Experiment gives Th3N4 (R-3m) a formation enthalpy of -1.93 eV/atom (298 K). Within r2SCAN+rVV10, corrected for spin-orbit coupling, Th3N4 (R-3m) is found to have an enthalpy of formation of -1.90 eV atom⁻¹. Within r2SCANh, K3Cr2P3S12 (P21/c) is found to have an enthalpy of formation of -0.93 eV atom⁻¹. Experimentally, LaS (Fm-3m) has a formation enthalpy of -109 kcal/mol, or -2.36 eV/atom (298 K). rock-salt LaS (Fm-3m) was studied in PET-MAD (a learned potential that was trained on r2SCAN), at its own relaxed structure and not DFT's, where its enthalpy of formation equals -2.42 eV atom⁻¹. In experiments on MgB2 (P6/mmm), the formation enthalpy is -51.5 kJ/mol (calorimetry). AlB2-type MgB2 (P6/mmm) was studied in optB88-vdW, where its enthalpy of formation equals -0.19 eV atom⁻¹. Within vdW-DF2, N₈Si₅Sr₂ (Pmn2₁) is found to have an enthalpy of formation of -1.15 eV atom⁻¹. B₆Na₃O₁₃V (P2₁2₁2₁) was studied in BLYP (remark: it relaxed far from the starting structure), where its enthalpy of formation equals -2.50 eV atom⁻¹. In experiments on Li3N (P6/mmm), the formation enthalpy is -164.6 kJ/mol (298 K). trilithium nitride (P6/mmm) was studied in DFT-r2SCAN, where its enthalpy of formation equals -0.45 eV atom⁻¹. Within PBE0, Na₂O₁₁Ta₄ (R-3c) is found to have an enthalpy of formation of -2.86 eV atom⁻¹. In experiments on CdTe (F-43m), the formation enthalpy is -92.5 kJ/mol (single crystal, 298 K). cadmium(II) telluride was studied in DFT-HSE06, where its enthalpy of formation equals -0.60 eV atom⁻¹. Within DFT-PBE, CsCl-type LaAg (Pm-3m) is found to have an enthalpy of formation of -0.27 eV atom⁻¹. Pd(IO3)2 (Pbca) was studied in r2SCAN+rVV10, where its enthalpy of formation equals -0.35 eV atom⁻¹. Experiment gives Cu3Au (Pm-3m) a formation enthalpy of -26.8 kJ/mol, or -0.0694 eV/atom (L12). L12 Cu3Au (Pm-3m) was studied in DFT-r2SCAN, where its enthalpy of formation equals -0.04 eV atom⁻¹.